DFT results

Ni2Co2IrSi10 (R3m, No. 160), at 3 GPa by DFT (r2SCAN) → volume 13.0 Å³ per atom
cinnabar-type mercuric selenide, at 1 GPa by r²SCAN+D3(BJ) → calculated energy gap 0.92 eV; vs observed: HgSe (F-43m) at ambient pressure: band gap = 0.0 eV (zero-gap material)
M-carbon (C) by DFT-LDA → volume 5.8 Å³ per atom; vs observed: C (Fd-3m): volume = 5.67 Å³/atom (diffraction)
Rb2Tl2TeSe (C2/c, No. 15), on the lattice of Cs2Rb2TeSe by BEEF-vdW → calculated energy gap 0.84 eV
Ga3InPSb3 (Amm2, No. 38), +1.5% biaxial strain in the (100) plane by PBE0 → calculated smallest direct gap 1.029 eV, median of the optical transition energies 4.441 eV
SnInSb (R3m, No. 160) by DFT (r2SCAN) → lattice constant a 4.286 Å, lattice constant c 33.73 Å, volumetric mass density 6.597 g cm⁻³, mean nearest-neighbour distance 3.033 Å
ZnRu2W (Fm-3m, No. 225) by DFT (r2SCAN) → volume 14.0 Å³ per atom
Zn3LiKO4 (Cm, No. 8), +1.5% biaxial strain in the (001) plane by SG4 → electron effective mass m* 0.28 m_e
CdI2-type FeBr2 (P-3m1), spins 120° spiral by rVV10 → magnetization M 0.00 μB/atom; vs observed: FeBr2 (P-3m1): saturation moment per atom = 1.416 μB (in a saturating field, 4.2 K, magnetization above the metamagnetic transition at 3.15 T)
Hf5SSe9 (P3m1) by r²SCAN+D3(BJ) → elastic tensor component C13 7.93 GPa, elastic tensor component C33 36.41 GPa, elastic tensor component C44 10.60 GPa, Poisson's ratio νH in the Hill approximation 0.213
AlRhU (P-62m, No. 189) by DFT (r2SCAN) → D(E) averaged from about 0.2 eV below to about 0.2 eV above EF 0.940 states/eV per atom, DOS spin polarization near EF 43.06 %, largest on-site spin moment 2.156 Bohr magnetons; vs observed: ordered moment = 0.94 μB (ZrNiAl type, for U, polarized neutron diffraction)
Hg2SnPb3Te6 (Cmmm, No. 65) by BLYP → D(E) averaged from about 0.4 eV below to about 0.4 eV above EF 0.359 states/eV per atom